First-principles data

We ran PBE+D3(BJ) on Ga₄TeSeS₂ (P3m1, trigonal) and found that its a-axis length is 3.776 Å, its cell length c is 15.83 Å, its ρ is 4.671 g/cm3, its average nearest-neighbor distance is 2.450 Å, its minimum first-shell distance around Te is 2.603 Å and its maximum first-shell Te–neighbour separation r_max is 2.603 Å.

We ran DFT-PBEsol on In2AlGaO6 (Cm) (+1.5% biaxial strain in the (100) plane) and found that its a-axis length is 11.94 Å, its b-axis lattice constant is 3.216 Å, its cell length c is 6.067 Å, its ρ is 6.077 g/cm3, its average nearest-neighbor distance is 1.928 Å and its minimum first-shell distance around Ga is 1.850 Å.

We ran DFT-PBE on ZnSO4 (Pnma) (-2% biaxial strain in the (100) plane) and found that its a-axis length is 8.820 Å, its b-axis lattice constant is 6.698 Å, its cell length c is 4.748 Å, its ρ is 3.823 g/cm3, its average nearest-neighbor distance is 1.571 Å and its minimum first-shell distance around Zn is 1.990 Å. When ZnSO4 (Pnma) is measured, a = 8.588, b = 6.74, c = 4.77 Å (298 K, X-ray powder diffraction, on the paper's own axes). When unstrained ZnSO4 (zinkosite, Pnma) is measured, the density is 3.883 g/cm³ (298 K).

When ZrMoSe4 (P-6m2) is calculated with r2SCAN+rVV10, the a-axis length is 3.499 Å, the cell length c is 13.01 Å, the ρ is 6.057 g/cm3 and the average nearest-neighbor distance is 2.617 Å.

We ran DFT (LDA) on Cu₂OSe (C2, monoclinic) and found that its a-axis length is 4.447 Å, its b-axis lattice constant is 4.427 Å, its cell length c is 5.757 Å, its ρ is 6.515 g/cm3, its average nearest-neighbor distance is 2.036 Å and its β angle of the conventional unit cell is 92.80 degrees.

When Fe5Co3 (C2/m) (-1.2% biaxial strain in the (001) plane) is calculated with DFT-PBEsol, the a-axis length is 4.798 Å, the b-axis lattice constant is 7.815 Å, the cell length c is 4.679 Å, the ρ is 8.768 g/cm3, the average nearest-neighbor distance is 2.396 Å and the minimum first-shell distance around Fe is 2.399 Å.

When Li2NbBiO6 (R3) is calculated with DFT-PBEsol, the a-axis length is 5.346 Å, the cell length c is 14.29 Å, the ρ is 5.800 g/cm3, the average nearest-neighbor distance is 2.015 Å, the minimum first-shell distance around Nb is 1.901 Å and the maximum first-shell Nb–neighbour separation r_max is 2.122 Å.

When intermetallic Nb₂W₂Mo (Cm, monoclinic) ((001) biaxial strain, ε = -3%) is calculated with DFT-r2SCAN, the a-axis length is 12.80 Å, the b-axis lattice constant is 4.418 Å, the cell length c is 2.901 Å, the ρ is 13.28 g/cm3, the average nearest-neighbor distance is 2.690 Å and the minimum first-shell distance around W is 2.693 Å.

We ran PBE+U on KNaCoF5 (C2/m) and found that its a-axis length is 12.43 Å, its b-axis lattice constant is 5.684 Å, its cell length c is 7.227 Å and its β angle of the conventional unit cell is 115.3 degrees.

When VNiSi (F-43m) (+1.5% biaxial strain in the (111) plane) is calculated with DFT-PBEsol, the a-axis length is 5.453 Å, the ρ is 5.644 g/cm3, the average nearest-neighbor distance is 2.336 Å, the minimum first-shell distance around V is 2.337 Å, the maximum first-shell V–neighbour separation r_max is 2.370 Å and the strain perpendicular to the (111) plane is -1.167 %.

We ran rev-vdW-DF2 on Sn₂SbS₂I₃ (Cmc2₁, orthorhombic) and found that its a-axis length is 4.296 Å, its b-axis lattice constant is 14.39 Å, its cell length c is 16.54 Å, its ρ is 5.224 g/cm3 and its average nearest-neighbor distance is 2.782 Å. When Sn2SbS2I3 (orthorhombic, Cmcm) is measured, the density is 5.44 g/cm³ (calculated from X-ray cell).

We ran DFT-PBEsol on hafnium zirconium nitride (HfZrN₂) (P6̄m2, hexagonal) and found that its a-axis length is 3.142 Å, its cell length c is 5.412 Å, its ρ is 10.69 g/cm3, its average nearest-neighbor distance is 2.256 Å, its minimum first-shell distance around N is 2.250 Å and its maximum first-shell N–neighbour separation r_max is 2.276 Å.

We ran DFT-PBEsol on HfTiN2 (P4/mmm) and found that its a-axis length is 3.094 Å, its cell length c is 4.366 Å, its ρ is 10.11 g/cm3 and its average nearest-neighbor distance is 2.183 Å.

When intermetallic Ta₃Ru₂Rh₂Co₅ (Pmm2, orthorhombic) is calculated with DFT-PBE, the a-axis length is 3.764 Å, the b-axis lattice constant is 3.770 Å, the cell length c is 11.25 Å, the ρ is 12.95 g/cm3, the average nearest-neighbor distance is 2.640 Å and the minimum first-shell distance around Rh is 2.642 Å.

When AgAlOSe (Pmm2) (at 2 GPa) is calculated with PBE+D3(BJ), the a-axis length is 2.923 Å, the b-axis lattice constant is 4.634 Å, the cell length c is 6.070 Å, the ρ is 4.641 g/cm3 and the average nearest-neighbor distance is 2.165 Å.

When neodymium ferrite perovskite is calculated with PBE+U, the a-axis length is 5.671 Å, the b-axis lattice constant is 7.840 Å and the cell length c is 5.487 Å. When it is measured, a = 5.584, b = 7.764, c = 5.453 Å (powder XRD, on the paper's own axes).

We ran DFT (LDA) on rhombohedral germanium(II) telluride and found that its a-axis length is 4.137 Å, its cell length c is 10.40 Å, its ρ is 6.470 g/cm3 and its average nearest-neighbor distance is 2.813 Å. As measured, GeTe (R3m) has a = 4.156, c = 10.663 Å (rhombohedral) and a density of 6.29 g/cm³ (rhombohedral, low-temperature, x-ray density).

When cerium gold antimonide (CeAuSb₂) (P4/nmm, tetragonal) is calculated with DFT-PBEsol, the a-axis length is 4.401 Å, the cell length c is 9.838 Å, the ρ is 10.12 g/cm3 and the average nearest-neighbor distance is 3.004 Å. Measurements on it find a = 4.395, c = 10.318 Å (tetragonal, high-temperature parent phase, 7 K, synchrotron powder XRD).

When Co3NiSi4 (R3) is calculated with DFT-PBEsol, the a-axis length is 6.215 Å, the cell length c is 7.649 Å, the ρ is 6.771 g/cm3, the average nearest-neighbor distance is 2.306 Å, the minimum first-shell distance around Si is 2.297 Å and the maximum first-shell Si–neighbour separation r_max is 2.745 Å.

When cubic perovskite strontium titanium trioxide (uniaxial strain ∥ [111]: +2.4%) is calculated with DFT-PBEsol, the a-axis length is 3.910 Å, the ρ is 5.101 g/cm3, the average nearest-neighbor distance is 2.111 Å, the minimum first-shell distance around O is 1.955 Å, the maximum first-shell O–neighbour separation r_max is 1.955 Å and the mean transverse strain ε_trans is -0.571 %. When unstrained SrTiO3 (perovskite, Pm-3m) is measured, a = 3.905 Å (298 K) and the density is 5.12 g/cm³ (from unit-cell volume).

We ran PBE+D3(BJ) on 2H-WSe2 (P63/mmc) (-0.75% biaxial strain in the (0001) plane) and found that its a-axis length is 3.256 Å, its cell length c is 12.83 Å, its ρ is 9.637 g/cm3, its average nearest-neighbor distance is 2.532 Å, its minimum first-shell distance around Se is 2.532 Å and its maximum first-shell Se–neighbour separation r_max is 2.532 Å. As measured, unstrained WSe2 (2H, P63/mmc) has a = 3.286 Å. As measured, unstrained WSe2 (hexagonal, P63/mmc) has a density of 9.2 g/cm³ (298 K).

When Ga6N5P (Cm) (+1.5% uniaxial strain along [010]) is calculated with DFT-PBEsol, the a-axis length is 17.09 Å, the b-axis lattice constant is 3.328 Å, the cell length c is 5.359 Å, the ρ is 5.658 g/cm3, the average nearest-neighbor distance is 1.979 Å and the minimum first-shell distance around P is 2.222 Å.

When cobalt germanide (Co₇Ge₄) (P6̄m2, hexagonal) is calculated with DFT (LDA), the a-axis length is 3.881 Å, the cell length c is 9.699 Å, the ρ is 9.226 g/cm3, the average nearest-neighbor distance is 2.302 Å, the minimum first-shell distance around Co is 2.241 Å and the maximum first-shell Co–neighbour separation r_max is 2.583 Å.

We ran DFT-PBE on zirconium titanium nitride (Zr₄TiN₅) (C2/m, monoclinic) ((001) biaxial strain, ε = +1.5%) and found that its a-axis length is 10.80 Å, its b-axis lattice constant is 3.252 Å, its cell length c is 7.809 Å, its ρ is 6.734 g/cm3, its average nearest-neighbor distance is 2.232 Å and its minimum first-shell distance around Ti is 2.218 Å.

When tantalum tungsten carbide (Ta₂WC₃) (C2/m, monoclinic) is calculated with DFT-PBEsol, the a-axis length is 13.57 Å, the b-axis lattice constant is 3.120 Å, the cell length c is 6.222 Å, the ρ is 15.05 g/cm3, the average nearest-neighbor distance is 2.195 Å and the β angle of the conventional unit cell is 103.1 degrees.

When intermetallic NiFe (C2/m, monoclinic) ((001) biaxial strain, ε = -1.5%) is calculated with DFT-PBEsol, the a-axis length is 8.075 Å, the b-axis lattice constant is 2.440 Å, the cell length c is 4.372 Å, the ρ is 8.945 g/cm3, the average nearest-neighbor distance is 2.390 Å and the minimum first-shell distance around Fe is 2.390 Å. Measurements on unstrained NiFe (tetrataenite, P4/mmm) find a density of 8.275 g/cm³ (calculated from cell).

When titanium vanadium silicide (TiVSi₄) (Amm2, orthorhombic) is calculated with DFT-PBEsol, the a-axis length is 3.552 Å, the b-axis lattice constant is 3.454 Å, the cell length c is 13.01 Å, the ρ is 4.392 g/cm3, the average nearest-neighbor distance is 2.468 Å and the minimum first-shell distance around Si is 2.389 Å.

We ran rev-vdW-DF2 on vanadium tungsten molybdenum sulfide (V₂WMoS₈) (P6̄m2, hexagonal) ((0001) biaxial strain, ε = -1.5%) and found that its a-axis length is 3.117 Å, its cell length c is 24.33 Å, its ρ is 5.175 g/cm3, its average nearest-neighbor distance is 2.370 Å, its minimum first-shell distance around V is 2.338 Å and its maximum first-shell V–neighbour separation r_max is 2.339 Å.

When gallium aluminum arsenide (Ga₅AlAs₆) (R3, rhombohedral) ((0001) biaxial strain, ε = +1.2%) is calculated with DFT-PBE, the a-axis length is 7.121 Å, the cell length c is 19.99 Å, the ρ is 4.684 g/cm3, the average nearest-neighbor distance is 2.505 Å, the minimum first-shell distance around Al is 2.498 Å and the maximum first-shell Al–neighbour separation r_max is 2.501 Å.

When AlB₇N₆P₂ (Pm, monoclinic) (at 1.5 GPa) is calculated with PBE+D3(BJ), the a-axis length is 4.322 Å, the b-axis lattice constant is 2.560 Å, the cell length c is 16.18 Å, the ρ is 2.314 g/cm3, the average nearest-neighbor distance is 1.590 Å and the minimum first-shell distance around Al is 2.560 Å.

We ran DFT-PBEsol on MnGe (P213) and found that its a-axis length is 4.682 Å, its ρ is 8.256 g/cm3 and its average nearest-neighbor distance is 2.386 Å. When it is measured, a = 4.795 Å (B20 (FeSi type), X-ray powder diffraction).

We ran PBE+U on KMnP₃O₉ (P6̄c2, hexagonal) and found that its a-axis length is 6.805 Å and its cell length c is 10.14 Å. When it is measured, a = 6.686, c = 9.958 Å (benitoite type).